Computed values

Tl2O in #166, +1.5% uniaxial deformation along [11-20] by DFT (LDA) → V/N 21.6 A^3/atom [experimental value: unstrained Tl2O (R-3m): volume = 22.51 Å³/atom (diffraction)]
Zr2IrCo in #166 by DFT-r2SCAN → magnetic moment 0.00 μ_B/atom
Ga3AlPSb3 in R3m by DFT (LDA) → average DOS within approximately ±0.2 eV of the Fermi level 0.044 states/eV per atom
ScFe4Ga in #216, ferromagnetic alignment by DFT-PBEsol → average DOS within approximately ±0.2 eV of the Fermi level 0.679 states/eV per atom, spin polarisation near the Fermi level -13.38 %, maximum site-projected spin moment 1.650 μ_B
Ag2InSbSe4 in Fmmm by SevenNet-0 (machine-learned potential) → E − E(I-4m2 ordering) 39.28 meV per atom
SrCo2O3 in #65, [001]–[010] shear strain: +2.25% by DFT-r2SCAN (remark: doubtful) → maximum site-projected spin moment 1.239 μ_B
Ti3Rh6In2Sn in #71 by r2SCAN+SOC (remark: doubtful: it includes the strain energy of another functional's geometry) → E_f -0.78 eV per atom
C5RuSe5 in #15 by DFT-HSE06 (remark: doubtful: it includes the strain energy of another functional's geometry) → E_f 1.07 eV per atom
Cu2Al3 in #139 by rev-vdW-DF2 → theoretical energy band gap 0.00 eV
Mn2CrGa3 in #123 by PET-OMat-S (machine-learned potential) (remark: not the ground state) → E_f -0.05 eV per atom
Y4AsSb2Se in P2/m by DFT-r2SCAN → a-axis length 7.344 Å, lattice constant b 4.242 Å, lattice constant c 7.362 Å, ρ_calc 5.780 g/cm³, mean NN distance 2.965 Å
TaW5Mo4 in P4/mmm by DFT-PBEsol (remark: doubtful) → average DOS within approximately ±0.2 eV of the Fermi level 0.564 states/eV per atom
CdSnAs2 in #25 by TPSSh (remark: doubtful: it includes the strain energy of another functional's geometry) → E − E(I-42d ordering) 22.46 meV per atom
Ca2TaZrO6 in #146 by DFT-r2SCAN → average DOS within approximately ±0.2 eV of the Fermi level 0.286 states/eV per atom
Ni8AgAu3 in P-6m2 by DFT (LDA) (remark: doubtful: it includes the strain energy of another functional's geometry) → E_f 0.31 eV per atom
trigonal BaSi2 in P-3m1, +1.5% biaxial strain in the (11-20) plane by WC → average DOS within approximately ±0.2 eV of the Fermi level 0.260 states/eV per atom, mean Fermi speed 5.905 10⁵ m/s